Simulation summary

DFT-PBE gives the CuGa2SiN4(11-20) surface in P-6m2, No. 187 (6.4 Å thick layer) an electronic DOS in a window of about ±0.2 eV centered on the Fermi energy of 0.315 states/eV per atom. PET-MAD-S 1.6+D3(BJ) (machine-learned potential) predicts that W2MoS4Se2 in Cm, No. 8 has a VRH shear modulus G of 36.06 GPa, a modulus of elasticity (Hill average) of 88.59 GPa and a VRH Poisson's ratio of 0.228. DFT-PBEsol gives a (100)-oriented film of CrP (slab thickness of about 8 Å) a work function Φ of 4.97 eV. DFT-PBEsol gives GeSi9C2 in P1 an electronic DOS in a window of about ±0.4 eV centered on the Fermi energy of 0.137 states/eV per atom. DFT (LDA) gives the PtPdSe2S2(010) surface in P2_1/c, No. 14 (11.1 Å thick layer) a surface formation energy of 0.92 J/m². DFT (LDA) gives TiVO4 in Cmmm, No. 65 (remark: doubtful: it includes the strain energy of another functional's geometry) a formation energy per atom of -3.16 eV per atom. optB88-vdW predicts that a neutral C interstitial defect in Hf3Cu4Ge2 in P-62m, No. 189 (27-atom supercell, referenced to the pure elements) (remark: doubtful: it includes the strain energy of another functional's geometry) has an energy of formation of 0.85 eV. DFT-PBEsol predicts that the TaMn2Al(110) surface in Fm-3m, No. 225 (8.4 Å thick layer) has a calculated E_gap of 0.00 eV. PBE+D3(BJ) predicts that the B2NAs(010) surface in C2/m, No. 12 (6.6 Å thick layer) has a calculated lowest direct band-gap energy E_dir of 0.304 eV. PET-OMat-S (machine-learned potential) gives a neutral vacant Y site in YSc2InN4 in R3m, No. 160 (32-atom supercell, referenced to the pure elements) an energy of formation of 7.82 eV. DFT-PBEsol predicts that Cs2PtClF5 in I4mm has a volume of 21.9 Å³/atom. DFT-PBEsol predicts that NiAgIn4 in I422, No. 97 has an electronic DOS in a window of about ±0.4 eV centered on the Fermi energy of 0.482 states/eV per atom. DFT (LDA) predicts that a sheet of WMoSSe3 in Pmn21 (4 layers) has a calculated E_gap of 0.51 eV. DFT-PBEsol predicts that the (11-20) surface of PbSb2O6-type CaSb2O6 in P-31m (10.5 Å film) has a ⟨dNN⟩ of 2.003 Å, a film thickness (nucleus to nucleus) of 9.875 Å and a shortest interatomic contact of 1.864 Å. rVV10 predicts that B2 YIn in Pm-3m, No. 221 has a K0 of 58 GPa. DFT-PBE gives a neutral vacant Cd site in wurtzite CdS in P6_3mc, No. 186 (cell size N_atoms = 36) a mean radial displacement of the defect's first coordination shell (positive outward) of -0.034 Å and a largest displacement magnitude among host-lattice atoms of 0.083 Å. vdW-DF-C09 predicts that an In substitutional on vanadium in rutile VO2 (sublattice concentration 1/8) has an electronic DOS in a window of about ±0.4 eV centered on the Fermi energy of 0.446 states/eV per atom, a DOS spin polarization near EF of 77.11 %, a total spin moment ms of the cell of 6 μ_B and a maximum spin magnetic moment on a single atom of 1.046 μ_B. DFT-PBE predicts that a neutral H interstitial defect in LaGaSc2O6 in R3, No. 146 (40-atom supercell, referenced to the pure elements) has an energy of formation of 2.51 eV. DFT-PBE predicts that a Bi substitutional on Te (site 2 of 2) in IrSeTe in R3, No. 146 (sublattice concentration 1/8) has a substitution energy of -0.04 eV. DFT-PBE predicts that a (110)-oriented film of MnO (thickness ≈ 9 Å, Fe substituted for the outermost Mn) has a total magnetic moment per atom of 2.10 μB per atom. DFT-PBE gives GaAl2N3 in Cm, No. 8 a cell length a of 11.57 Å, a b-axis length of 3.158 Å, a lattice constant c of 7.475 Å, a density of 4.168 g/cm³, a ⟨dNN⟩ of 1.911 Å and a lattice angle β of the conventional cell of 104.9 deg. PBE+D3 gives a free-standing 2D crystal of Bi2Sb4Se6Te3 in C2/m, No. 12 (1 ML) an ionization potential of 5.42 eV. DFT-r2SCAN predicts that the (001) surface of wolframite-type MgWO4 in P2/c (9.9 Å film) has an electron affinity (EA) of 3.94 eV. SCAN predicts that Sn substituting for Ga (site 2 of 2) in InGa2Al3N6 in P3m1 (1 in 6) (remark: doubtful: it includes the strain energy of another functional's geometry) has a substitution energy of 3.31 eV. PET-OMat-S (machine-learned potential) gives the β-Si3N4(0001) surface (4.3 Å thick layer) a surface formation energy of 2.82 J/m². Experimentally, Si3N4 (phase not stated) has a mean surface energy of 1.8 J/m² (powder, clean, not oxidised). HSE06@PBE predicts that BiSbSe2Te in R3m, No. 160 has a calculated lowest direct band-gap energy E_dir of 0.704 eV. Measurements on BiSbSe2Te (tetradymite solid solution, R-3m) find a band gap of 0.3 eV (77 K, scanning tunneling spectroscopy). HSE06@PBE predicts that the wurtzite CdTe(10-10) surface in P6_3mc, No. 186 (3.9 Å thick layer) has a calculated E_gap of 2.54 eV. Measurements on CdTe (P63mc) find a band gap of 1.47 eV (film, UV-Vis absorption). DFT-PBE predicts that BiIn3O6 in R3, No. 146 has a cell length a of 5.715 Å and a lattice constant c of 14.99 Å. DFT-PBE predicts that Pb2ZrTiO6 in P4/mmm, No. 123 has a formation energy per atom of -2.37 eV per atom. DFT-PBE predicts that the CuAu-type NiPt(110) surface (7.7 Å thick layer) has a surface formation energy of 2.02 J/m². EAM (force field) predicts that the Fe2CoNi(110) surface in P4/mmm, No. 123 (6.0 Å thick layer) has a surface formation energy of 1.67 J/m². DFT-r2SCAN gives TiNbGeSi3 in C2 a shortest interatomic contact of 2.539 Å.